First-principles data

Task: estimate the HSEsol result for NiSO4·H2O (C2/c) (remark: in its own antiferromagnetic order).
Answer: net magnetic moment 0.00 μB/atom

Q: What does G₀W₀@r2SCAN, plus r2SCAN's shift by spin-orbit coupling give for SrCd2Sb2 (P-3m1) (on the r2SCAN+rVV10 structure)?
A: The calculated least direct gap is 0.55 eV.

In the lab, RbCl (Fm-3m) shows a C44 of 4.7 GPa (295 K).
Q: What does revTPSS give for B1 rubidium chloride?
A: The elastic constant C33 is 31.5 GPa, the elastic constant C44 is 5.1 GPa and the elastic constant C66 is 5.1 GPa.

In the lab, Fe2TiO4 (Fd-3m) shows a band gap of 2.2 eV.
Q: What does B3LYP give for inverse spinel iron orthotitanate (Imma)?
A: The calculated band gap is 1.61 eV.

Task: estimate the B3LYP result for ilmenite iron(II) titanate (R-3) (based on the r²SCAN + U crystal structure).
Answer: calculated band gap 2.74 eV

In the lab, LaAlO3 (R-3c) shows a C33 of 411 GPa (Brillouin scattering and ultrasound), a C44 of 121 GPa (Brillouin scattering and ultrasound) and a C66 of 93 GPa (Brillouin scattering and ultrasound).
Q: What does optB86b-vdW give for rhombohedral lanthanum aluminate (R-3c)?
A: The elastic constant C33 is 385 GPa, the elastic constant C44 is 114 GPa and the elastic constant C66 is 91.6 GPa.

As measured, LuFe2O4 (R-3m) has a volume of 12.34 Å³/atom (diffraction).
Task: estimate the rVV10 result for LuFe2O4 (R-3m).
Answer: volume 12.4 Å³/atom

Q: What does rev-vdW-DF2 give for Ca3Ga3TaSi2O14 (P321)?
A: The bulk modulus is 107 GPa.

In experiments on ZnSe (F-43m), the cohesive energy is 2.7 eV per atom (zincblende).
Q: What does diffusion Monte Carlo give for cubic zinc selenide (using the r²SCAN-relaxed structure)?
A: The cohesive energy is 2.75 eV per atom.

As measured, Ba4Ge3S9Cl2 (P63) has a band gap of 2.91 eV (hexagonal).
Q: What does G₀W₀@HSE06 give for Ba4Ge3S9Cl2 (P63) (on the r2SCAN+rVV10 structure)?
A: The calculated band gap is 4.71 eV.

In experiments on Mg3Sb2 (P-3m1), the band gap is 0.82 eV (hexagonal).
Q: What does revPBE+D3 give for alpha-magnesium antimonide?
A: The calculated band gap is 0.21 eV.

When Cs2SO4 (Pnma) is measured, a = 8.218, b = 6.244, c = 10.916 Å (diffraction, on the paper's own axes).
Task: estimate the HSE06+D3 result for Cs2SO4 (Pnma).
Answer: lattice constant a 8.155 Å, lattice constant b 6.201 Å and lattice constant c 10.862 Å

Q: What does HSE06 hybrid DFT give for Cu3CdTi4O12 (Im-3) (structure relaxed with r2SCAN+D4) (remark: on the structure from r²SCAN+D4, of the electrons alone, at long wavelengths)?
A: The refractive index is 2.45 and the birefringence is 0.000.

Experimentally, FeB (Pnma) has a = 5.505 Å (powder XRD, on the paper's own axes).
Task: estimate the DFT (PBEsol) result for β-FeB (Pnma).
Answer: lattice constant a 5.318 Å and lattice constant c 3.955 Å

When CaTe (Fm-3m) is measured, a = 6.34 Å (rock-salt, 298 K).
Q: What does HSE06+D3 give for NaCl-type calcium telluride?
A: The lattice constant a is 6.248 Å.

As measured, LiAl(PO4)(OH) (P-1) has a refractive index of 1.629 (at 589 nm, middle principal value).
Q: What does HSE06+D3 give for LiAl(PO4)(OH) (P-1) (remark: of the electrons alone, at long wavelengths)?
A: The refractive index is 1.62 and the birefringence is 0.0294.